Computed values

Ag3 Sn1, (0001) thin film, ≈7 Å thick, Sn → In substitution at the outermost Sn sites by r2SCAN+rVV10 => calculated E_gap 0.00 eV
FeCo2Pt3Ni2 (P4mm), (110) surface, 5.7 Å film by PBEsol => γ_surf 2.53 J/m²
Ac1 H1 O2(1 0 0) surface (P21/m, No. 11), t_film = 8.7 Å by HSE06 => calculated E_gap 4.17 eV
Ge1 Ta1 Te4 (Cmc21, No. 36), 2D sheet, 2L by HSE06+D3(BJ) => calculated E_gap 0.00 eV
Ca1 Cu1 S2 Sc1 Te1 (Cmcm, No. 63), antimony substituting for tellurium, 1/6 substitution by N12 => calculated occupied-unoccupied gap 0.000 eV
Ag3 Cu1 In4 Te8 (P-4, No. 81), cadmium substituting for indium (site 2 of 3), 1/8 substitution by vdW-DF2 (remark: doubtful: it includes the strain energy of another functional's geometry) => ΔE_sub 0.22 eV
Be1 Mg1 P4 Si2 (I-4, No. 82), gold substituting for magnesium, 1/4 substitution by HSE06 (remark: doubtful: it includes the strain energy of another functional's geometry) => ΔE_sub 1.87 eV
ε-HFeO2 (Pmn21) by SevenNet-l3i5 (machine-learned potential) => average volume per atom 8.6 Å3/atom [experiment: volume = 8.19 Å³/atom (diffraction)]
Au2 Ti1 (I4/mmm, No. 139), magnesium substituting for titanium, 11.1% Mg-doped by PBEsol => average DOS within approximately ±0.4 eV of the Fermi level 0.610 states/eV per atom, spin polarization P close to the Fermi level 8.12 %, total spin moment per cell 1 μ_B, maximum spin magnetic moment on a single atom 0.183 μ_B
Cu1 Ge3 Pd4 Sr2 (C222, No. 21), iron substituting for palladium (site 2 of 3), 1/12 substitution by r2SCAN => average DOS within approximately ±0.4 eV of the Fermi level 0.484 states/eV per atom, spin polarization P close to the Fermi level -0.91 %, total spin moment per cell 2.288 μ_B, maximum spin magnetic moment on a single atom 2.706 μ_B
Al2 As1 Sb1 (R-3m, No. 166), tin substituting for antimony, 1/13 substitution by MS1 (remark: doubtful: it includes the strain energy of another functional's geometry) => ΔE_sub 0.21 eV
ScAsSe (I4/mmm), neutral C interstitial, 30-atom cell, from the pure elements by LDA (remark: doubtful: it includes the strain energy of another functional's geometry) => defect formation energy 3.92 eV
Cl6 In1 Na3 (R-3, No. 148), bromine substituting for chlorine, 1/18 substitution by DD-r2SCANH => calculated largest gap near EF 6.621 eV, calculated occupied-unoccupied gap 6.621 eV
Au4 In2 Sb1(10-11) surface (R-3m, No. 166), t_film = 9.3 Å by LDA => calculated E_gap 0.00 eV
P6 Sc5 Y1(0 1 0) surface (C2/m, No. 12), t_film = 5.6 Å by N12 => electron work function 4.01 eV
B6 Hf1 Nb1 Sc1 (P-6m2, No. 187) by HSE06 => ΔEf -1.03 eV per atom
Sb6S4Se2Te3, neutral S-on-Se antisite (3-fold site) in a sheet, 30-atom cell by HSE06 (remark: doubtful) => E_vac − E_VBM 5.29 eV
Cu1 Gd1 O1 Se1(1 0 0) surface (P4/nmm, No. 129), t_film = 5.8 Å by HSE06 (remark: doubtful: it includes the strain energy of another functional's geometry) => γ_surf 0.97 J/m²
FeNiB (Ima2) by PBEsol => volumetric mass density 7.977 g/cc, mean nearest-neighbour (NN) spacing 2.117 Å, lattice parameter a 4.196 Å, lattice parameter b 5.003 Å, lattice constant c 4.972 Å, mean nearest-neighbour (NN) distance of iron for a coordination number of 15 2.462 Å
Ca2Zn7Cu5Ge4 (Fmm2) by r2SCAN => mean nearest-neighbour (NN) distance of zinc for a coordination number of 6 2.555 Å
mitrofanovite Pt3Te4 (R-3m), Pd substituting for Pt (next to 6 Te), 16.7% Pd by r2SCAN+D3(BJ) => lattice parameter a 3.993 Å, lattice constant c 35.74 Å, average distance from the dopant site to its 6 nearest neighbors 2.688 Å, relative variation of the volume per atom -0.198 %
Fe1 Ir2 Rh1 (Pmm2, No. 25), neutral iridium monovacancy (next to 2 Fe, 6 Ir and 4 Rh), supercell size: 32 atoms by r2SCAN (remark: not the ground state) => average DOS within approximately ±0.4 eV of the Fermi level 0.954 states/eV per atom, spin polarization P close to the Fermi level -3.46 %, total spin moment per cell 27.19 μ_B, maximum spin magnetic moment on a single atom 3.286 μ_B
Rb1 S2 Se1 (P1, No. 1) by HSE06 => me* 0.81 m_0
Ca1 P1 Rh1(0 0 1) surface (P213, No. 198), t_film = 9.2 Å by HSE06 (remark: doubtful: it includes the strain energy of another functional's geometry) => γ_surf 1.37 J/m²